Relaxed structures from a DFT study of Co on B's site in BN (P63/mmc)

They can include metastable forms and reference structures, such as a clean host or a free molecule. Learned potentials proposed many of the starting structures, and made any amorphous part.

A periodic cell (B47CoN48, charge +2), relaxed in HSE06 with forces of up to 0.33 eV/Å left:
96
Lattice="3.7508 -6.4965 6.5286 -7.5016 0 6.5286 -5.001 -8.662 0" pbc="T T T"
N -2.494 -5.77 1.637
B -3.727 -5.03 1.633
B -1.243 -5.049 1.602
N -3.754 -3.597 1.563
N -1.251 -3.609 1.585
B -2.5 -2.888 1.565
B 0.001 -2.898 1.606
N -0.002 -1.452 1.649
N -2.512 -1.449 1.566
B -1.26 -0.753 1.641
B -3.741 -9.418 1.658
B -2.466 -7.207 1.65
N -6.34 -7.987 1.773
N -3.661 -7.991 1.796
N -5.004 -5.674 1.768
Co -5.015 -7.218 2.6
N -5 -7.219 4.695
B -3.748 -12.272 4.909
N -5 -11.55 4.907
N -2.498 -11.55 4.916
B -7.508 -10.11 4.901
B -5.001 -10.112 4.907
B -2.493 -10.111 4.909
N -8.753 -9.384 4.896
N -6.251 -9.385 4.901
N -3.749 -9.386 4.906
N -1.247 -9.384 4.893
B -6.281 -7.957 4.873
B -3.721 -7.958 4.87
B -8.761 -7.944 4.906
B -1.242 -7.943 4.893
N -7.503 -7.218 4.901
N -2.498 -7.218 4.893
N 0.002 -7.218 4.886
B -7.507 -5.772 4.902
B -2.494 -5.771 4.895
B 0.002 -5.775 4.894
B -5.001 -5.742 4.868
N -6.252 -5.051 4.896
N -3.75 -5.052 4.893
N -1.249 -5.051 4.894
N 1.25 -5.052 4.905
B -6.252 -3.6 4.899
B -3.752 -3.602 4.898
B -1.252 -3.608 4.9
N -5.001 -2.885 4.892
N -2.502 -2.886 4.898
B -5.005 -1.442 4.895
N -6.258 -12.27 8.131
B -7.507 -11.551 8.131
B -5.015 -11.542 8.141
N -9.993 -10.116 8.123
N -7.499 -10.108 8.129
N -5.006 -10.101 8.126
N -2.509 -10.091 8.108
B -8.746 -9.39 8.125
B -6.253 -9.38 8.127
B -3.759 -9.377 8.116
B -1.255 -9.375 8.101
N -8.737 -7.945 8.118
N -6.249 -7.938 8.119
N -3.756 -7.937 8.116
N -1.259 -7.935 8.103
B -7.492 -7.216 8.122
B -5.002 -7.216 8.134
B -2.507 -7.214 8.117
B -0.009 -7.219 8.102
N -7.499 -5.774 8.128
N -5.002 -5.775 8.131
N -2.507 -5.774 8.125
N -0.018 -5.776 8.111
B -6.249 -5.053 8.132
B -3.753 -5.053 8.134
B -1.263 -5.049 8.121
N -6.251 -3.613 8.131
N -3.752 -3.613 8.13
B -4.999 -2.896 8.127
B -3.788 -13.703 8.174
N -3.765 -12.264 8.178
B -2.528 -11.524 8.173
B -7.502 -14.437 11.435
N -8.752 -13.715 11.44
N -6.252 -13.714 11.439
B -8.75 -12.272 11.439
B -6.253 -12.272 11.431
N -7.501 -11.55 11.429
N -5 -11.549 11.427
B -7.498 -10.107 11.418
B -5.002 -10.103 11.42
N -6.25 -9.383 11.41
N -3.751 -9.383 11.424
B -6.249 -7.94 11.414
B -3.752 -7.939 11.423
N -5 -7.217 11.423
N -2.502 -7.217 11.428
B -5.002 -5.774 11.433

A periodic cell (B47CoN48, net moment 4 μB), relaxed in HSE06:
96
Lattice="3.7508 -6.4965 6.5286 -7.5016 0 6.5286 -5.001 -8.662 0" pbc="T T T"
N -3.751 -3.587 1.538
B -2.503 -2.887 1.546
N -2.519 -1.457 1.54
N -2.497 -5.777 1.634
B -1.254 -5.051 1.601
B -3.75 -5.026 1.619
N -1.249 -3.608 1.582
B 0 -2.884 1.602
N 0.003 -1.445 1.638
B -1.274 -0.737 1.629
B -3.715 -9.417 1.663
B -2.457 -7.232 1.661
N -5.014 -5.638 1.741
N -6.377 -8 1.764
N -3.617 -8.019 1.832
Co -5.003 -7.212 2.67
N -5.001 -7.218 4.795
B -3.748 -12.274 4.904
N -2.499 -11.55 4.906
N -5 -11.55 4.906
B -7.508 -10.108 4.907
B -5.001 -10.112 4.921
B -2.495 -10.112 4.915
N -8.753 -9.383 4.897
N -6.253 -9.386 4.923
N -3.75 -9.386 4.931
N -1.249 -9.384 4.894
B -6.277 -7.954 4.904
B -3.726 -7.955 4.909
B -8.76 -7.941 4.912
B -1.243 -7.943 4.903
N -7.505 -7.217 4.924
N -2.497 -7.218 4.925
N 0.002 -7.219 4.886
B -7.508 -5.771 4.916
B -2.495 -5.772 4.913
B 0.003 -5.775 4.893
B -5.002 -5.746 4.902
N -6.253 -5.05 4.919
N -3.75 -5.05 4.917
N -1.249 -5.053 4.898
N 1.251 -5.053 4.894
B -6.254 -3.602 4.902
B -3.751 -3.603 4.903
B -1.25 -3.609 4.9
N -5.001 -2.887 4.892
N -2.501 -2.887 4.899
B -5.004 -1.442 4.892
N -6.256 -12.27 8.131
B -7.5 -11.555 8.127
B -5.005 -11.546 8.142
N -9.974 -10.137 8.103
N -7.493 -10.113 8.121
N -5.007 -10.1 8.127
N -2.522 -10.07 8.085
B -8.735 -9.391 8.11
B -6.25 -9.383 8.123
B -3.765 -9.367 8.106
B -1.258 -9.372 8.077
N -8.712 -7.946 8.101
N -6.239 -7.939 8.114
N -3.76 -7.928 8.109
N -1.263 -7.933 8.084
B -7.482 -7.217 8.112
B -5.001 -7.208 8.127
B -2.509 -7.214 8.106
B -0.013 -7.218 8.079
N -7.502 -5.774 8.128
N -5.009 -5.769 8.126
N -2.515 -5.775 8.117
N -0.042 -5.775 8.088
B -6.259 -5.05 8.131
B -3.757 -5.057 8.128
B -1.273 -5.051 8.11
N -6.251 -3.612 8.131
N -3.747 -3.62 8.124
B -4.992 -2.905 8.116
B -3.796 -13.723 8.174
N -3.765 -12.266 8.177
B -2.519 -11.508 8.166
B -7.505 -14.436 11.428
N -8.751 -13.715 11.42
N -6.253 -13.715 11.433
B -8.751 -12.275 11.433
B -6.254 -12.272 11.43
N -7.501 -11.549 11.422
N -5.002 -11.548 11.429
B -7.5 -10.107 11.417
B -5.002 -10.104 11.418
N -6.25 -9.384 11.406
N -3.751 -9.382 11.418
B -6.248 -7.94 11.411
B -3.751 -7.938 11.417
N -5 -7.218 11.412
N -2.5 -7.218 11.419
B -4.999 -5.774 11.425

A periodic cell (B47CoN48, charge -2, net moment 2 μB), relaxed in HSE06 with forces of up to 0.15 eV/Å left:
96
Lattice="3.7508 -6.4965 6.5286 -7.5016 0 6.5286 -5.001 -8.662 0" pbc="T T T"
N -3.65 -7.996 1.339
B -3.718 -9.381 1.497
B -2.483 -7.243 1.495
N -3.747 -3.582 1.495
B -2.506 -2.881 1.499
N -2.519 -1.455 1.502
N -2.497 -5.772 1.595
B -1.261 -5.055 1.587
N -1.248 -3.607 1.572
B -0.001 -2.872 1.589
N 0.002 -1.443 1.599
B -3.772 -5.022 1.708
B -1.284 -0.714 1.715
N -6.375 -8.039 2.078
N -4.975 -5.611 2.073
Co -4.694 -7.389 2.785
B -3.754 -7.932 4.618
N -3.741 -9.399 4.831
N -1.239 -9.381 4.839
B -1.244 -7.931 4.843
N -2.475 -7.206 4.815
B -3.735 -12.272 4.926
N -4.986 -11.554 4.931
N -2.487 -11.552 4.911
B -7.485 -10.103 4.903
B -4.981 -10.107 4.897
B -2.499 -10.104 4.863
N -8.74 -9.383 4.89
N -6.239 -9.387 4.923
B -8.744 -7.937 4.906
B -6.252 -7.937 4.882
N -7.502 -7.212 4.935
N -5.01 -7.204 4.902
N 0.016 -7.215 4.882
B -7.494 -5.771 4.922
B -4.997 -5.763 4.878
B -2.483 -5.778 4.879
B 0.016 -5.773 4.909
N 1.267 -5.053 4.92
N -6.248 -5.041 4.936
N -3.734 -5.048 4.913
N -1.231 -5.05 4.914
B -6.241 -3.605 4.902
B -3.736 -3.612 4.897
B -1.234 -3.609 4.92
N -4.988 -2.885 4.887
N -2.486 -2.886 4.905
B -4.988 -1.442 4.885
N -9.97 -10.137 8.088
N -7.482 -10.114 8.149
N -2.509 -10.08 8.122
B -8.734 -9.391 8.104
B -3.745 -9.375 8.122
B -1.253 -9.376 8.063
N -8.706 -7.949 8.089
N -6.232 -7.944 8.146
N -3.751 -7.93 8.11
N -1.26 -7.931 8.053
B -7.481 -7.221 8.126
B -4.993 -7.215 8.13
B -2.501 -7.216 8.085
B -0.005 -7.215 8.069
N -7.495 -5.775 8.127
N -5 -5.772 8.138
N -2.507 -5.774 8.111
N -0.023 -5.775 8.13
B -3.748 -5.057 8.134
B -1.251 -5.057 8.134
B -6.252 -5.049 8.131
N -6.245 -3.611 8.126
N -3.736 -3.619 8.148
B -4.986 -2.899 8.128
N -6.24 -12.274 8.177
B -7.484 -11.556 8.157
B -4.97 -11.563 8.23
N -4.99 -10.11 8.172
B -6.234 -9.39 8.152
B -3.747 -13.752 8.376
N -3.738 -12.275 8.363
B -2.463 -11.527 8.37
N -8.74 -13.714 11.427
N -6.242 -13.711 11.426
B -8.741 -12.273 11.441
B -6.244 -12.268 11.437
N -7.492 -11.546 11.422
N -4.994 -11.544 11.441
B -7.496 -10.102 11.406
B -4.992 -10.102 11.426
N -6.24 -9.38 11.406
N -3.741 -9.379 11.422
B -6.238 -7.936 11.421
B -3.737 -7.936 11.424
N -4.987 -7.216 11.424
N -2.487 -7.218 11.411
B -4.985 -5.772 11.445
B -7.492 -14.434 11.453

A periodic cell (B47CoN48, charge -1, net moment 3 μB), relaxed in HSE06:
96
Lattice="3.7508 -6.4965 6.5286 -7.5016 0 6.5286 -5.001 -8.662 0" pbc="T T T"
N -3.747 -3.582 1.491
B -2.504 -2.885 1.5
N -2.522 -1.461 1.488
B -1.26 -5.056 1.61
N -1.249 -3.61 1.568
B -0.001 -2.877 1.608
B -3.709 -9.401 1.695
B -2.465 -7.246 1.697
N -2.497 -5.775 1.68
B -3.762 -5.018 1.681
N 0.002 -1.447 1.677
B -1.286 -0.729 1.68
N -6.402 -8.023 1.899
N -3.6 -8.028 1.883
N -5.004 -5.603 1.9
Co -4.995 -7.222 2.807
B -3.749 -12.273 4.911
N -5 -11.551 4.916
N -2.499 -11.551 4.907
B -7.504 -10.107 4.908
B -5.001 -10.11 4.939
B -2.497 -10.11 4.915
N -8.752 -9.384 4.892
N -3.749 -9.389 4.949
N -1.249 -9.384 4.883
B -3.733 -7.951 4.938
B -8.757 -7.94 4.919
B -6.269 -7.95 4.945
B -1.246 -7.942 4.895
N -5.001 -7.218 4.941
N -2.495 -7.217 4.937
N 0.002 -7.218 4.874
B -7.506 -5.772 4.941
B -5.001 -5.755 4.942
B -2.496 -5.773 4.924
B 0.003 -5.775 4.893
N -1.248 -5.052 4.9
N 1.251 -5.053 4.896
N -3.747 -5.049 4.943
B -6.253 -3.605 4.907
B -3.751 -3.606 4.903
B -1.249 -3.609 4.902
N -5.001 -2.887 4.886
N -2.5 -2.887 4.894
B -5.003 -1.442 4.886
N -6.252 -9.388 4.951
N -7.506 -7.217 4.955
N -6.254 -5.049 4.952
B -1.255 -9.374 8.039
N -1.264 -7.933 8.041
B -0.011 -7.218 8.036
N -6.252 -12.273 8.126
B -7.494 -11.556 8.117
N -9.969 -10.142 8.079
N -7.486 -10.115 8.109
N -5 -10.104 8.129
N -2.521 -10.067 8.063
B -8.734 -9.394 8.09
B -6.242 -9.388 8.118
B -3.758 -9.368 8.093
N -8.704 -7.951 8.082
N -6.236 -7.942 8.115
N -3.758 -7.926 8.101
B -7.482 -7.22 8.105
B -5 -7.211 8.124
B -2.505 -7.215 8.082
N -7.498 -5.775 8.131
N -5.006 -5.772 8.129
N -2.516 -5.776 8.101
N -0.044 -5.777 8.058
B -3.755 -5.057 8.12
B -1.268 -5.054 8.09
B -6.257 -5.049 8.131
N -6.249 -3.612 8.129
N -3.741 -3.622 8.113
B -4.989 -2.903 8.103
B -3.784 -13.739 8.231
N -3.757 -12.268 8.231
B -4.991 -11.555 8.156
B -2.496 -11.509 8.233
B -7.504 -14.436 11.433
N -8.752 -13.715 11.425
N -6.253 -13.715 11.434
B -8.751 -12.274 11.436
B -6.254 -12.272 11.436
N -7.502 -11.55 11.419
N -5.002 -11.548 11.44
B -7.501 -10.108 11.411
B -5.002 -10.105 11.418
N -6.251 -9.384 11.396
N -3.751 -9.383 11.415
B -6.249 -7.94 11.404
B -3.751 -7.938 11.414
N -5 -7.218 11.407
N -2.5 -7.218 11.412
B -4.999 -5.774 11.429

A periodic cell (B47CoN48, net moment 2 μB), relaxed in DD-RSH-CAM:
96
Lattice="3.7508 -6.4965 6.5286 -7.5016 0 6.5286 -5.001 -8.662 0" pbc="T T T"
N -3.75 -3.597 1.548
N -2.528 -1.462 1.542
B -2.439 -7.244 1.629
N -2.476 -5.774 1.6
B -3.705 -5.031 1.596
B -1.236 -5.044 1.59
N -1.243 -3.601 1.587
B -2.498 -2.886 1.554
B 0.004 -2.865 1.614
B -1.286 -0.724 1.644
B -3.71 -9.385 1.652
N 0.002 -1.428 1.658
N -6.406 -7.994 1.774
N -3.597 -7.992 1.775
N -5.007 -5.595 1.759
Co -5.002 -7.204 2.697
B -3.75 -12.274 4.899
N -2.5 -11.551 4.901
N -5.001 -11.549 4.906
B -7.508 -10.107 4.911
B -5.001 -10.111 4.928
B -2.494 -10.111 4.909
N -8.753 -9.383 4.898
N -6.253 -9.386 4.938
N -3.749 -9.386 4.938
N -1.249 -9.385 4.893
B -6.275 -7.953 4.942
B -3.727 -7.954 4.939
B -8.76 -7.941 4.914
B -1.242 -7.943 4.902
N -7.504 -7.218 4.939
N -5.001 -7.218 4.856
N -2.497 -7.218 4.934
N 0.002 -7.218 4.884
B -7.507 -5.772 4.929
B -2.495 -5.773 4.924
B 0.003 -5.775 4.892
B -5.001 -5.749 4.944
N -6.252 -5.05 4.934
N -1.25 -5.053 4.899
N 1.25 -5.053 4.889
N -3.749 -5.05 4.931
B -6.254 -3.601 4.91
B -3.751 -3.602 4.909
B -1.25 -3.609 4.9
N -5.002 -2.886 4.896
N -2.501 -2.887 4.9
B -5.004 -1.441 4.894
N -6.265 -12.277 8.119
N -3.781 -12.276 8.137
B -7.504 -11.554 8.121
B -5.019 -11.553 8.124
B -2.557 -11.526 8.136
N -9.972 -10.129 8.093
N -7.489 -10.114 8.115
N -5.007 -10.108 8.125
N -2.522 -10.089 8.097
B -8.731 -9.393 8.098
B -6.249 -9.386 8.121
B -3.768 -9.377 8.115
B -1.26 -9.382 8.087
N -8.691 -7.949 8.08
N -6.234 -7.942 8.114
N -3.759 -7.939 8.118
N -1.271 -7.948 8.088
B -7.472 -7.215 8.104
B -4.999 -7.214 8.13
B -2.513 -7.221 8.109
B -0.022 -7.228 8.077
N -7.489 -5.769 8.123
N -5.008 -5.774 8.125
N -2.526 -5.782 8.112
N -0.063 -5.788 8.07
B -3.762 -5.054 8.126
B -1.285 -5.059 8.097
B -6.251 -5.041 8.131
N -6.25 -3.602 8.133
N -3.748 -3.618 8.12
B -4.991 -2.894 8.114
B -3.815 -13.745 8.156
B -7.505 -14.436 11.425
N -8.752 -13.715 11.412
N -6.252 -13.715 11.426
B -8.751 -12.275 11.419
B -6.253 -12.273 11.425
N -7.501 -11.55 11.418
N -5.001 -11.55 11.429
B -7.499 -10.108 11.412
B -5.001 -10.105 11.418
N -6.25 -9.384 11.406
N -3.751 -9.382 11.419
B -6.249 -7.94 11.411
B -3.752 -7.937 11.418
N -5.001 -7.218 11.411
N -2.501 -7.218 11.416
B -4.999 -5.774 11.421

A periodic cell (B47CoN48, net moment 4 μB), relaxed in DD-RSH-CAM with forces of up to 0.25 eV/Å left:
96
Lattice="3.7508 -6.4965 6.5286 -7.5016 0 6.5286 -5.001 -8.662 0" pbc="T T T"
N -3.752 -3.582 1.537
B -2.505 -2.887 1.548
N -2.524 -1.46 1.543
N -2.496 -5.777 1.643
B -1.253 -5.051 1.606
B -3.752 -5.017 1.625
N -1.249 -3.607 1.587
B 0.002 -2.883 1.61
B -1.283 -0.74 1.638
B -3.704 -9.418 1.668
B -2.447 -7.238 1.668
N -5.015 -5.625 1.743
N 0.005 -1.444 1.65
N -6.396 -8.007 1.78
N -3.6 -8.025 1.833
Co -5.001 -7.217 2.618
N -5.001 -7.219 4.753
B -3.749 -12.273 4.905
N -2.499 -11.55 4.906
N -5.001 -11.549 4.908
B -7.51 -10.108 4.908
B -5.001 -10.112 4.92
B -2.493 -10.112 4.914
N -8.754 -9.383 4.899
N -6.253 -9.386 4.921
N -3.749 -9.386 4.928
N -1.248 -9.384 4.896
B -6.28 -7.956 4.903
B -3.722 -7.957 4.902
B -8.761 -7.942 4.914
B -1.241 -7.944 4.904
N -7.504 -7.218 4.922
N -2.497 -7.218 4.922
N 0.002 -7.218 4.888
B -7.508 -5.771 4.916
B -2.495 -5.772 4.911
B 0.003 -5.774 4.896
B -5.001 -5.744 4.898
N -6.252 -5.051 4.917
N -3.75 -5.051 4.915
N -1.25 -5.052 4.9
N 1.251 -5.052 4.896
B -6.254 -3.601 4.903
B -3.752 -3.601 4.904
B -1.25 -3.609 4.902
N -5.002 -2.886 4.895
N -2.501 -2.887 4.902
B -5.005 -1.441 4.895
N -6.255 -12.272 8.129
B -7.497 -11.555 8.126
B -5.003 -11.546 8.143
N -9.969 -10.143 8.104
N -7.49 -10.115 8.12
N -5.007 -10.1 8.124
N -2.525 -10.066 8.082
B -8.731 -9.393 8.11
B -6.249 -9.383 8.121
B -3.765 -9.364 8.103
B -1.261 -9.369 8.077
N -8.705 -7.947 8.098
N -6.237 -7.939 8.111
N -3.761 -7.926 8.105
N -1.267 -7.931 8.085
B -7.479 -7.219 8.11
B -5.001 -7.209 8.125
B -2.511 -7.212 8.104
B -0.017 -7.219 8.081
N -7.501 -5.776 8.128
N -5.01 -5.77 8.122
N -2.519 -5.774 8.114
N -0.051 -5.776 8.087
B -3.759 -5.056 8.125
B -1.277 -5.051 8.107
B -6.26 -5.05 8.131
N -6.248 -3.613 8.132
N -3.743 -3.622 8.122
B -4.987 -2.907 8.117
B -3.808 -13.727 8.181
N -3.765 -12.267 8.182
B -2.517 -11.501 8.166
B -7.505 -14.436 11.43
N -8.752 -13.715 11.419
N -6.253 -13.715 11.434
B -8.75 -12.274 11.432
B -6.254 -12.271 11.432
N -7.501 -11.55 11.423
N -5.001 -11.549 11.432
B -7.498 -10.108 11.419
B -5.001 -10.104 11.421
N -6.25 -9.383 11.409
N -3.751 -9.382 11.421
B -6.248 -7.94 11.415
B -3.751 -7.938 11.42
N -5 -7.218 11.414
N -2.501 -7.217 11.421
B -4.999 -5.774 11.425

A periodic cell (B47CoN48, charge -2, net moment 2 μB), relaxed in DD-RSH-CAM with forces of up to 0.18 eV/Å left:
96
Lattice="3.7508 -6.4965 6.5286 -7.5016 0 6.5286 -5.001 -8.662 0" pbc="T T T"
N -3.616 -8.015 1.238
N -3.747 -3.575 1.497
B -2.505 -2.882 1.498
N -2.525 -1.459 1.499
N -2.494 -5.776 1.563
B -1.258 -5.056 1.575
N -1.247 -3.608 1.563
B 0.002 -2.874 1.575
N 0.007 -1.444 1.565
B -3.764 -5.013 1.677
B -1.288 -0.725 1.68
N -6.395 -8.047 2.015
N -4.977 -5.591 2.014
Co -4.707 -7.383 2.687
B -3.746 -7.937 4.634
B -3.735 -12.274 4.932
N -4.986 -11.554 4.946
N -2.486 -11.555 4.921
B -7.484 -10.103 4.919
B -4.977 -10.106 4.938
B -2.499 -10.106 4.902
N -8.739 -9.382 4.898
N -3.739 -9.403 4.896
N -1.24 -9.381 4.869
B -8.745 -7.935 4.916
B -6.253 -7.932 4.943
B -1.243 -7.929 4.885
N -5.017 -7.199 4.93
N -2.471 -7.206 4.881
N 0.019 -7.214 4.9
B -7.498 -5.768 4.947
B -5.001 -5.764 4.942
B -2.481 -5.782 4.923
B 0.017 -5.772 4.918
N 1.268 -5.054 4.915
N -3.736 -5.05 4.944
N -1.231 -5.049 4.931
B -6.242 -3.605 4.919
B -3.737 -3.613 4.916
B -1.232 -3.61 4.933
N -4.989 -2.886 4.898
N -2.486 -2.887 4.917
B -4.987 -1.443 4.885
N -6.239 -9.384 4.952
N -7.504 -7.21 4.966
N -6.251 -5.041 4.97
B -11.205 -9.391 7.963
B -9.969 -7.25 7.962
N -9.96 -10.143 8.062
N -7.478 -10.117 8.143
N -2.511 -10.07 8.128
B -8.726 -9.395 8.087
B -3.748 -9.371 8.127
B -1.254 -9.369 8.07
N -8.696 -7.953 8.066
N -6.231 -7.944 8.146
N -3.755 -7.928 8.121
N -1.266 -7.928 8.065
B -7.477 -7.222 8.118
B -4.995 -7.213 8.132
B -2.507 -7.212 8.093
B -0.012 -7.218 8.072
N -7.494 -5.776 8.122
N -5.002 -5.771 8.141
N -2.51 -5.772 8.118
N -0.033 -5.778 8.129
B -3.75 -5.056 8.137
B -1.257 -5.056 8.136
B -6.253 -5.048 8.129
N -6.243 -3.611 8.12
N -3.735 -3.62 8.146
B -4.983 -2.902 8.118
N -6.243 -12.274 8.175
B -7.484 -11.557 8.155
B -4.976 -11.56 8.221
N -4.991 -10.107 8.173
B -6.233 -9.39 8.151
B -3.761 -13.749 8.344
N -3.744 -12.272 8.336
B -2.472 -11.517 8.342
B -7.491 -14.435 11.444
N -8.738 -13.715 11.41
N -6.241 -13.711 11.415
B -8.741 -12.274 11.437
B -6.245 -12.269 11.431
N -7.493 -11.547 11.418
N -4.996 -11.542 11.442
B -7.498 -10.101 11.414
B -4.993 -10.1 11.427
N -6.241 -9.38 11.411
N -3.741 -9.379 11.423
B -6.237 -7.936 11.424
B -3.737 -7.936 11.416
N -4.986 -7.216 11.415
N -2.486 -7.22 11.399
B -4.983 -5.772 11.433

A periodic cell (B47CoN48, charge -1, net moment 3 μB), relaxed in DD-RSH-CAM with forces of up to 0.20 eV/Å left:
96
Lattice="3.7508 -6.4965 6.5286 -7.5016 0 6.5286 -5.001 -8.662 0" pbc="T T T"
N -3.747 -3.579 1.496
B -2.51 -2.882 1.508
N -2.524 -1.462 1.493
B -1.258 -5.054 1.608
N -1.253 -3.607 1.571
B -0.002 -2.88 1.606
B -3.701 -9.405 1.668
B -2.458 -7.251 1.67
N -2.493 -5.774 1.663
B -3.764 -5.014 1.659
N 0.004 -1.45 1.66
B -1.29 -0.729 1.656
N -6.414 -8.027 1.845
N -3.585 -8.036 1.826
N -5.007 -5.59 1.848
Co -4.993 -7.224 2.735
B -3.749 -12.273 4.914
N -2.5 -11.551 4.909
N -5.001 -11.55 4.92
B -7.506 -10.107 4.919
B -5.001 -10.11 4.943
B -2.496 -10.111 4.922
N -8.752 -9.384 4.906
N -1.249 -9.385 4.895
B -8.759 -7.941 4.927
B -1.245 -7.943 4.906
N -5 -7.218 4.919
N -2.497 -7.217 4.946
N 0.001 -7.218 4.885
B -7.505 -5.773 4.944
B -2.497 -5.772 4.931
B 0.003 -5.775 4.9
N -1.249 -5.053 4.908
N 1.251 -5.053 4.898
B -6.253 -3.603 4.916
B -3.75 -3.605 4.914
B -1.249 -3.61 4.909
N -5 -2.888 4.901
N -2.5 -2.887 4.907
B -5.003 -1.443 4.899
N -6.253 -9.386 4.958
N -3.749 -9.388 4.955
B -6.271 -7.95 4.956
B -3.731 -7.952 4.952
N -7.505 -7.218 4.96
B -5.003 -5.753 4.954
N -3.75 -5.051 4.952
N -6.253 -5.049 4.958
B -1.256 -9.371 8.048
B -0.014 -7.22 8.044
N -6.254 -12.275 8.128
B -7.493 -11.556 8.122
N -9.963 -10.151 8.079
N -7.484 -10.116 8.114
N -4.999 -10.102 8.129
N -2.524 -10.06 8.063
B -8.731 -9.396 8.094
B -6.241 -9.389 8.122
B -3.758 -9.364 8.095
N -8.694 -7.952 8.082
N -6.229 -7.942 8.116
N -3.76 -7.924 8.102
N -1.267 -7.931 8.051
B -7.475 -7.224 8.108
B -4.998 -7.207 8.127
B -2.508 -7.214 8.089
N -7.498 -5.779 8.131
N -5.012 -5.768 8.128
N -2.519 -5.775 8.105
N -0.052 -5.778 8.059
B -3.758 -5.061 8.124
B -1.272 -5.057 8.094
B -6.263 -5.046 8.133
N -6.245 -3.61 8.129
N -3.738 -3.628 8.118
B -4.982 -2.908 8.107
B -3.79 -13.742 8.205
N -3.761 -12.266 8.211
B -4.994 -11.554 8.151
B -2.497 -11.502 8.207
B -7.505 -14.436 11.438
N -8.752 -13.715 11.423
N -6.253 -13.715 11.438
B -8.751 -12.274 11.44
B -6.253 -12.272 11.44
N -7.5 -11.55 11.425
N -5.001 -11.549 11.444
B -7.5 -10.108 11.421
B -5.001 -10.105 11.426
N -6.25 -9.384 11.406
N -3.751 -9.382 11.423
B -6.249 -7.94 11.414
B -3.75 -7.937 11.422
N -5 -7.218 11.412
N -2.5 -7.218 11.421
B -4.998 -5.774 11.434
